Simulation summary

With r2SCAN, we obtain for NbZr2N [Immm] a mean atomic volume of 17.3 Å³/atom.

With r2SCAN, we obtain for Co4Pt3Mn2 [C2/m] (-1.2% biaxial strain in the (001) plane) (remark: doubtful) a mean atomic volume of 13.3 Å³/atom.

Calculations on B2 Fe1 W2 [#127] (under uniaxial strain of +0.5% in the [001] direction) with PBEsol yield a mean atomic volume of 10.3 Å³/atom.

With rev-vdW-DF2, we obtain for F2 O6 Pt1 S2 [#147] a mean atomic volume of 13.9 Å³/atom.

With PBEsol, we obtain for Cu1 Fe1 Pt1 Zn1 [#119] a mean atomic volume of 12.9 Å³/atom.

With r2SCAN+rVV10, we obtain for C2 Ge1 Si1 [#160] (-3% isotropic strain within the (0001) plane) a mean atomic volume of 11.3 Å³/atom.

With r2SCAN, we obtain for S1 Te5 Zr4 [#12] (+1.5% isotropic strain within the (010) plane) a mean atomic volume of 27.4 Å³/atom.

With rVV10, we obtain for C6H10N2O4 [Ibam] (at 1.5 GPa) a mean atomic volume of 7.6 Å³/atom. In experiments on C6H10N2O4 (Ibam) at ambient pressure, the volume is 8.17 Å³/atom (293 K, diffraction).

Calculations on Ge1 Pb4 S2 Se3 [#166] (-1.5% isotropic strain within the (11-20) plane) with SevenNet-l3i5 (machine-learned potential) yield a mean atomic volume of 26.9 Å³/atom.

Calculations on H1 K1 Sn1 [#11] with vdW-DF yield a mean atomic volume of 29.8 Å³/atom.

With r2SCAN, we obtain for Si3GeSn2 [P3m1] (-1% biaxial strain in the (0001) plane) a mean atomic volume of 24.6 Å³/atom.

Calculations on Zr2Se3Te [C2/m] with r2SCAN+D3(BJ) yield a mean atomic volume of 27.1 Å³/atom.

With LDA, we obtain for Cu1 Fe1 Ir6 [#123] (remark: doubtful) a mean atomic volume of 13.1 Å³/atom.

With PBEsol, we obtain for Fe6 Ge6 Hf1 [#191] a mean atomic volume of 13.1 Å³/atom. As measured, it has a volume of 13.48 Å³/atom (diffraction).

With r2SCAN, we obtain for CuAgSb2O4 [P1] a mean atomic volume of 16.6 Å³/atom.

Calculations on AlVO4 [Cmcm] with MACE-MPA-0 (machine-learned potential) yield a mean atomic volume of 11.4 Å³/atom.

Calculations on Hf1 Mn1 Ni1 Rh1 [#111] with PET-OMat-S (machine-learned potential) yield a mean atomic volume of 15.0 Å³/atom.

With PET-OMat-S (machine-learned potential), we obtain for chalcopyrite MgGeAs$_2$ a mean atomic volume of 25.6 Å³/atom.

Calculations on Ta4Mn [I4/m] with OFR2 yield a mean atomic volume of 16.3 Å³/atom.

With PBEsol, we obtain for Cd1 Pb1 Se4 Zn2 [#156] a mean atomic volume of 27.0 Å³/atom.

With r2SCAN+rVV10, we obtain for Mo1 Se8 Ti1 W2 [#156] a mean atomic volume of 21.1 Å³/atom.

With PBEsol, we obtain for Co6 Nb6 Ta1 [#166] (+1.5% isotropic strain within the (10-10) plane) a mean atomic volume of 14.1 Å³/atom.

With OFR2, we obtain for CrIr3 [Pm-3m] (-0.75% uniaxial strain along [111]) a mean atomic volume of 13.5 Å³/atom.

With PET-OMat-S (machine-learned potential), we obtain for Al1 N4 Sc2 Y1 [#99] a mean atomic volume of 11.9 Å³/atom.

Calculations on Au4 La3 Pb4 Y1 [#12] with PBEsol yield a mean atomic volume of 25.9 Å³/atom.

With r2SCAN+D3(BJ), we obtain for Br6 Ca1 Sr2 [#12] (under uniaxial strain of +1.5% in the [001] direction) a mean atomic volume of 34.2 Å³/atom.

With r2SCAN, we obtain for Al5 Sr2 Zn3 [#115] (-3% isotropic strain within the (110) plane) a mean atomic volume of 20.2 Å³/atom.

With rev-vdW-DF2, we obtain for O8 Rh1 S1 Se1 [#8] (2 GPa) a mean atomic volume of 12.5 Å³/atom.

With PBEsol, we obtain for Ge2 Hf1 Ir2 Ni1 [#115] a mean atomic volume of 15.4 Å³/atom.

With r2SCAN+rVV10, we obtain for S [#136] (remark: doubtful: the k-mesh, or the interpolation on it, may be too coarse) a mean atomic volume of 22.9 Å³/atom. Measurements on S (Fddd) find a volume of 25.76 Å³/atom (298 K, diffraction).

Calculations on Al2 As8 Ga5 In1 [#5] (3 GPa) with PBEsol yield a mean atomic volume of 22.4 Å³/atom.

With PBEsol, we obtain for Fe2B [I4/mcm] (-1.2% biaxial strain in the (001) plane) a mean atomic volume of 8.5 Å³/atom. Experiment gives unstrained Fe2B (I4/mcm) a volume of 9.24 Å³/atom (diffraction).